{"formula": "Hf2Ta2CN3", "sg": "P-3m1, No. 164", "case": "Mo-on-Ta substitution, 1/8 substitution", "xc": "DFT-LDA", "density of electronic states g(E) within roughly 0.4 eV on either side of the Fermi level [states/eV per atom]": 0.309}
{"formula": "HfMnO4", "sg": "P2/c, No. 13", "case": "(010) surface plane, 10.3 Å thick film", "xc": "DFT (PBEsol)", "remark": "not the ground state", "E_vac − E_CBM [eV]": 6.1}
{"formula": "IrIn3", "sg": "Cmcm, No. 63", "case": "(010) surface plane, 9.6 Å thick film", "xc": "DFT (PBEsol)", "E_surf [J m-2]": 0.9}
{"formula": "molybdenum phosphide", "sg": "P3m1, No. 156", "case": "F-on-P substitution, 1/18 substitution", "xc": "DFT (r2SCAN)", "energy of substitution [eV]": 1.0}
{"formula": "Hf4VS8Se2", "sg": "Cm, No. 8", "case": "sheet, 2L", "xc": "HISS", "magnetic moment [Bohr magnetons per atom]": 0.1}
{"formula": "NaBGeO4", "sg": "I-4, No. 82", "case": "(100) surface plane, 9.6 Å thick film", "xc": "LAK", "E_vac − E_VBM [eV]": 6.6}
{"formula": "BaZrN2", "sg": "P4/nmm, No. 129", "case": "(100) surface plane, 4.1 Å thick film", "xc": "DFT (r2SCAN)", "E_vac − E_VBM [eV]": 2.8}
{"formula": "Bi2OS2", "case": "sheet", "xc": "mBEEF", "E_vac − E_CBM [eV]": 3.4}
{"formula": "Zr2TiC", "sg": "P-6m2, No. 187", "case": "P-on-C substitution, 1/8 substitution", "xc": "DFT (r2SCAN)", "remark": "doubtful: the average over energy may be far from the value at the Fermi level itself, and can even change the other way", "density of electronic states g(E) within roughly 0.4 eV on either side of the Fermi level [states/eV per atom]": 0.793}
{"formula": "K2TlBr3", "sg": "Immm, No. 71", "case": "(010) surface plane, 9.8 Å thick film", "xc": "DFT (r2SCAN)", "E_vac − E_CBM [eV]": 1.6}
{"formula": "Ta4MoSSe9", "sg": "Cm, No. 8", "case": "Bi-on-Se substitution (site 9 of 9), 1/27 substitution", "xc": "optB88-vdW", "remark": "doubtful: it includes the strain energy of another functional's geometry", "energy of substitution [eV]": 2.1}
{"formula": "Sc8Se", "sg": "P-62m", "case": "neutral Sc interstitial, 27-atom cell, Se-rich", "xc": "hybrid DFT (HSE06)", "remark": "doubtful: it includes the strain energy of another functional's geometry", "ΔE_f [eV]": 3.6}
{"formula": "Ca2SeTe", "sg": "P4/mmm", "case": "As substituting for Se, 25% As", "xc": "DFT-LDA", "remark": "doubtful: differences from other cells or methods may come from unequal k-meshes, smearings or other settings", "largest local spin magnetic moment μ_spin [μ_B]": 0.000}
{"formula": "alpha-germanium selenide", "xc": "hybrid DFT (HSE06)", "computed energy gap [eV]": 1.4, "measured": "band gap 1.0 eV (single crystal, optical absorption)"}
{"formula": "ZrNbAl4", "sg": "F-43m", "xc": "revTPSS", "density of electronic states g(E) within roughly 0.4 eV on either side of the Fermi level [states/eV per atom]": 0.426}
{"formula": "Ca6MgGa", "sg": "I4/mmm", "case": "neutral Ca interstitial, 32-atom cell, from the pure elements", "xc": "BEEF-vdW", "remark": "doubtful: it includes the strain energy of another functional's geometry", "ΔE_f [eV]": 1.2}
{"formula": "Nb3S4", "sg": "P63/m, No. 176", "case": "Fe-on-Nb substitution, with 16.7% iron", "xc": "DFT (r2SCAN)", "density of electronic states g(E) within roughly 0.4 eV on either side of the Fermi level [states/eV per atom]": 0.350, "electron spin polarization in an energy window around E_F [%]": -2.34, "net magnetic moment of the simulation cell (spin only) [μ_B]": 2.608, "largest local spin magnetic moment μ_spin [μ_B]": 3.072}
{"formula": "Hf3In4", "sg": "P4/mbm, No. 127", "xc": "DFT (r2SCAN)", "density of electronic states g(E) within roughly 0.4 eV on either side of the Fermi level [states/eV per atom]": 0.609}
{"formula": "BiSF", "sg": "P63mc", "case": "(11-20) surface, 4.0 Å film", "xc": "HISS", "remark": "doubtful: it includes the strain energy of another functional's geometry", "E_surf [J m-2]": 0.3}
{"formula": "Ta2NbMo8", "sg": "C2/m, No. 12", "case": "(001) surface plane, 20.5 Å thick film", "xc": "DFT (r2SCAN)", "density of electronic states g(E) within roughly 0.2 eV on either side of the Fermi level [states/eV per atom]": 0.603}
{"formula": "Sn2PtS3Se3", "sg": "P3m1", "case": "Sb substituting for Sn (site 2 of 2), 1 in 8", "xc": "r²SCAN+D3(BJ)", "energy of substitution [eV]": 1.1}
{"formula": "CaYAuSn", "sg": "F-43m, No. 216", "xc": "mBEEF", "density of electronic states g(E) within roughly 0.2 eV on either side of the Fermi level [states/eV per atom]": 0.365, "Fermi velocity averaged over the Fermi surface [10⁵ m/s]": 5.285}
{"formula": "InPd4Sb3", "case": "(010) film, around 11 Å in thickness, indices relative to the ordered structure's axes, outermost Sb exchanged for As", "xc": "DFT (PBEsol)", "workfunction [eV]": 4.9}
{"formula": "Ti2WIn", "sg": "P4/mmm, No. 123", "case": "neutral W vacancy defect, 32-atom supercell, elemental reference states", "xc": "r²SCAN+SOC", "ΔE_f [eV]": 2.1}
{"formula": "In3AlO6", "sg": "P-6m2", "xc": "hybrid DFT (HSE06)", "cell volume per atom [Å³/atom]": 12}
{"formula": "Sn2GeTe4", "sg": "P-1, No. 2", "case": "neutral Ge vacancy defect, simulation box of 35 atoms", "xc": "DFT (PBEsol)", "density of electronic states g(E) within roughly 0.4 eV on either side of the Fermi level [states/eV per atom]": 0.417}
{"formula": "copper germanium sulfide", "sg": "Imm2, No. 44", "case": "(100) surface plane, 7.5 Å thick film", "xc": "DFT (PBEsol)", "E_vac − E_VBM [eV]": 5.2}
{"formula": "niobium tetratelluride", "sg": "P4/mcc, No. 124", "case": "(100) surface plane, 19.5 Å thick film", "xc": "DFT (PBEsol)", "workfunction [eV]": 4.7}
{"formula": "LiBa3Ta2O9", "sg": "P-3m1", "case": "neutral B interstitial, 30-atom cell, from the pure elements", "xc": "DFT-LDA", "remark": "doubtful: it includes the strain energy of another functional's geometry", "ΔE_f [eV]": -4.2}
{"formula": "hafnium disulfide", "sg": "Fd-3m, No. 227", "case": "(001) surface plane, 12.8 Å thick film", "xc": "hybrid DFT (HSE06)", "average nearest-neighbor distance ⟨d_NN⟩ [angstrom]": 2.492, "film thickness (nucleus to nucleus) [angstrom]": 10.75, "smallest interatomic separation [angstrom]": 2.429}
{"formula": "Li2RaGeTe3Se", "sg": "Cm, No. 8", "xc": "PET-MAD-S 1.6 (machine-learned potential)", "cell volume per atom [Å³/atom]": 32}
{"formula": "Ti3Co5", "sg": "Cmmm", "xc": "DFT (PBEsol)", "density of electronic states g(E) within roughly 0.4 eV on either side of the Fermi level [states/eV per atom]": 0.771, "electron spin polarization in an energy window around E_F [%]": -9.27, "largest local spin magnetic moment μ_spin [μ_B]": 0.341}